{"compound": "SrGaAl2Si", "space_group": "P-3m1, no. 164", "system": "+2% uniaxial deformation along [1-100], cell otherwise fixed", "method": "r2SCAN", "DOS near E_F (about ±0.2 eV) [states/eV per atom]": 0.312, "total energy per atom referenced to zero strain [meV per atom]": 2.987, "uniaxial stress σ (positive in tension) [GPa]": 1.978}
{"compound": "CsO3Cl", "space_group": "R3m", "system": "+1.5% biaxial strain in the (11-20) plane", "lab value": "unstrained CsO3Cl (R3m): volume = 19.67 Å³/atom (298 K, diffraction)", "method": "PBE+D3(BJ)", "atomic volume [Å^3/atom]": 21}
{"compound": "MgScSe2I", "space_group": "I-4m2, no. 119", "method": "PBEsol+SOC", "average electron effective mass [m_e]": 0.58}
{"compound": "GaAl2As3", "space_group": "P3m1, no. 156", "system": "-0.8% strain applied along the [1-100] axis", "method": "MS2", "directional harmonic mean hole mass ⟨1/m_h*⟩⁻¹ [m_e]": 0.224, "total energy per atom referenced to zero strain [meV per atom]": 0.556, "uniaxial stress σ (positive in tension) [GPa]": -0.943}
{"compound": "Co3O4", "space_group": "Fd-3m", "system": "-3% biaxial strain in the (001) plane", "method": "PET-OMat-S (machine-learned potential)", "total energy per atom referenced to zero strain [meV per atom]": 12.36, "average in-plane stress (σ_xx + σ_yy)/2 (tensile > 0) [GPa]": -6.986}
{"compound": "SiO2", "space_group": "Ima2", "system": "+2% uniaxial strain along [100], other dimensions held", "method": "non-SCC DFTB (tight binding)", "total energy per atom referenced to zero strain [meV per atom]": 2.129, "uniaxial stress σ (positive in tension) [GPa]": 2.104}
{"compound": "GeTeO4", "space_group": "Cmmm, no. 65", "method": "PBEsol", "atomic volume [Å^3/atom]": 12}
{"compound": "WRu2", "space_group": "P-3m1, no. 164", "system": "at the lattice parameters of WMo2", "method": "PBE", "DOS near E_F (about ±0.2 eV) [states/eV per atom]": 1.011, "Fermi-surface average of v_F [10⁵ m/s]": 3.443}